{"formula": "Ti3Si3N8", "sg": "P-6, #174", "case": "B-on-Si substitution, 1 in 9", "xc": "DFT-PBE", "remark": "doubtful: the moment doesn't fit the electron count, so bands are partly filled on this k-mesh", "calculated largest energy gap near the Fermi level [eV]": 1.767, "calculated occupied-unoccupied gap [eV]": 0.000}
{"formula": "SnGe3(11-20)", "sg": "R3m, #160", "case": "8.4 Å film, hydrogen-capped", "xc": "DFT-PBEsol", "slab thickness between the outermost non-H nuclei [angstrom]": 6.417, "closest contact distance among atoms other than hydrogen [angstrom]": 2.447}
{"formula": "cobalt aluminide", "case": "(110) surface slab, about 8 Å thick, with B for the outermost Al", "xc": "DFT-PBE", "average nearest-neighbour interatomic distance [angstrom]": 2.195, "thickness between the outermost atoms [angstrom]": 5.795, "nearest-neighbour separation between a substitutional atom and the host film [angstrom]": 2.024}
{"formula": "InAlBAs3", "sg": "P3m1", "xc": "DFT-PBE", "remark": "without LO-TO splitting", "highest optical phonon frequency at Γ [cm^-1]": 591}
{"formula": "Zn4Te3Se", "sg": "P-43m, #215", "xc": "Stillinger-Weber (force field)", "V/N [A^3/atom]": 26.9}
{"formula": "Ti3Mo3Al2C4", "sg": "P3m1, #156", "case": "Sn-on-Al substitution (next to 6 Al and 6 Mo), 25% Sn", "xc": "DFT-PBE", "electronic density of states near the Fermi level (within about 0.4 eV) [states/eV per atom]": 0.473}
{"formula": "ScGaN2(11-20)", "sg": "P3m1, #156", "case": "10.2 Å film", "xc": "DFT-PBE", "surface formation energy [J/m2]": 1.27}
{"formula": "TaSSe", "sg": "P6_3mc, #186", "xc": "PBE+D3(BJ)", "V/N [A^3/atom]": 19.7}
{"formula": "MgSn", "case": "(100) surface slab, about 11 Å thick (on the ordered crystal's own axes)", "xc": "DFT (LDA)", "cell parameter a [angstrom]": 4.839, "b [angstrom]": 5.397, "average nearest-neighbour interatomic distance [angstrom]": 2.904, "thickness between the outermost atoms [angstrom]": 8.781}
{"formula": "sodium thallide", "case": "(001) surface slab, about 8 Å thick, with Ag for the outermost Na", "xc": "LDA (VWN)", "electronic density of states near the Fermi level (within about 0.2 eV) [states/eV per atom]": 0.709}
{"formula": "Hf3SSe5", "sg": "Cm, #8", "case": "neutral vacancy on the Se sublattice (site 1 of 5), 27-atom cell, from the pure elements", "xc": "PET-OMAD-S+D3(BJ) (machine-learned potential)", "energy of formation [eV]": 3.26}
{"formula": "cubic perovskite strontium stannate", "xc": "rigid-ion Morse (force field)", "isotropic shear modulus μ (Hill approximation) [GPa]": 92.95, "E_Hill [GPa]": 232.4, "single-crystal elastic constant C11 [GPa]": 288.3, "single-crystal elastic constant C12 [GPa]": 88.62, "single-crystal elastic constant C44 [GPa]": 88.62, "Poisson's ratio (Hill)": 0.250}
{"formula": "rock-salt hafnium mononitride(110)", "case": "4.8 Å film", "xc": "DFT-PBE", "average nearest-neighbour interatomic distance [angstrom]": 2.220, "vertical distance between the film's topmost and bottommost nuclei [angstrom]": 3.066, "closest atom–atom distance [angstrom]": 2.219}
{"formula": "Sr3As4", "sg": "Fdd2, #43", "xc": "DFT-PBEsol", "V/N [A^3/atom]": 27.8, "expt.": "volume 28.30 Å³/atom (diffraction)"}
{"formula": "ZnHg3Te4", "sg": "P-43m, #215", "xc": "DFT-PBEsol", "B0 [GPa]": 44}
{"formula": "NbMoSe4", "sg": "Cm", "xc": "DFT-PBE", "electronic density of states near the Fermi level (within about 0.2 eV) [states/eV per atom]": 0.546}
{"formula": "InGaTe2", "sg": "P6_3mc, #186", "case": "freestanding sheet, 3 layers", "xc": "PBEsol+D4", "remark": "doubtful", "EA [eV]": 4.22}
{"formula": "SnGeO4", "sg": "Cmmm, #65", "xc": "DFT-PBEsol", "heat of formation [eV per atom]": -1.68}
{"formula": "SiO2", "case": "(100) film, about 8 Å thick, with S for the outermost O", "xc": "DFT-PBE", "remark": "doubtful", "EA [eV]": 3.67}
{"formula": "L12 Ni3Fe", "sg": "Pm-3m, #221", "case": "neutral Ni on the Fe site, 32-atom cell, Ni-rich", "xc": "DFT-PBEsol", "energy of formation [eV]": 0.05}
{"formula": "Ag2CuSn(010)", "sg": "P2_1/m, #11", "case": "6.8 Å film", "xc": "DFT-PBEsol", "vacuum work function [eV]": 4.56}
{"formula": "NbN", "sg": "I41md", "case": "(110) surface, 17.5 Å film", "xc": "DFT-r2SCAN", "surface formation energy [J/m2]": 2.95}
{"formula": "SnSiC2", "sg": "P3m1, #156", "case": "Sb-on-Sn substitution (site 1 of 3), 1 in 9", "xc": "DFT-HSE06", "calculated largest energy gap near the Fermi level [eV]": 1.750, "calculated occupied-unoccupied gap [eV]": 0.000}
{"formula": "CsRbSnBr6", "sg": "F-43m, #216", "xc": "DFT-PBE", "heat of formation [eV per atom]": -1.33}
{"formula": "titanium monosilicide(100)", "sg": "Cmmm, #65", "case": "14.5 Å film", "xc": "PET-MAD-S 1.6 (machine-learned potential)", "surface formation energy [J/m2]": 1.73}
{"formula": "Hf2GeSiO8", "sg": "I-4, #82", "xc": "DFT-PBE", "CBM effective mass [m0]": 1.25}
{"formula": "B20 manganese monosilicide(001)", "case": "6.8 Å film", "xc": "DFT-PBE", "surface formation energy [J/m2]": 2.05}
{"formula": "RuZr", "case": "(110) surface slab, about 11 Å thick", "xc": "PBE+SOC", "electronic density of states near the Fermi level (within about 0.2 eV) [states/eV per atom]": 0.676}
{"formula": "Bi6Te5SSe3", "case": "freestanding sheet", "xc": "DFT-HSE06", "remark": "doubtful", "EA [eV]": 4.93}
{"formula": "Ag9In2Sn", "sg": "P-3m1, #164", "case": "Hg-on-In substitution, 16.7% Hg", "xc": "DFT-PBEsol", "electronic density of states near the Fermi level (within about 0.4 eV) [states/eV per atom]": 0.291}
{"formula": "MgZnO2(11-20)", "sg": "P3m1, #156", "case": "8.2 Å film", "xc": "DFT-PBEsol", "ionization energy [eV]": 5.60}
{"formula": "NiAs-type nickel bismuthide(10-10)", "sg": "P6_3/mmc, #194", "case": "14.5 Å film", "xc": "DFT-PBE", "vacuum work function [eV]": 4.13}